Computed values

| crystal | symmetry | case | measured | method | remark | result |
|---|---|---|---|---|---|---|
| Al6YBN8 | P3m1 | - | - | DFT (PBEsol) | - | lowest optical phonon at the zone centre (negative if imaginary) -34.07 cm⁻¹; mean electronic relative permittivity 5.400; long-wavelength refractive index (mean over directions) 2.324; birefringence (extraordinary less ordinary index) -0.101 |
| WNbTa2Se8 | Pmm2 | (010) biaxial strain, ε = +1.5% | - | r²SCAN+rVV10 | - | lattice constant a 3.470 Å; lattice constant b 12.95 Å; lattice constant c 6.032 Å; density 7.783 g/cm³; mean distance to the nearest neighbour 2.580 Å; shortest distance from Ta to its first shell of neighbours 2.574 Å |
| Ba2GaTe4 | P21/m | - | - | GAM | doubtful: it includes the strain energy of another functional's geometry | formation energy -0.93 eV per atom |
| CsFr3BrCl3 | Amm2 | - | - | DD-r²SCANH | - | calculated smallest direct gap 7.245 eV; median energy of the optical transitions 13.87 eV |
| KNbO3 | P4mm | +5.4% shear strain between [110] and [001] | - | r2SCAN meta-GGA | doubtful | hole mass (harmonic mean over directions) 1.505 m_e |
| YCl3 | Pmmn | - | YCl3 (C2/m): volume = 31.05 Å³/atom (diffraction) | rev-vdW-DF2 | - | volume 26.8 Å³ per atom |
| In2Fe3Si4 | Cmcm | - | - | HSE06 hybrid DFT | - | formation energy 0.32 eV per atom |
| GaHg2PtGd4 | Pmmm | - | - | SevenNet-l3i5 (machine-learned potential) | without LO-TO splitting | highest zone-center phonon 130 cm⁻¹ |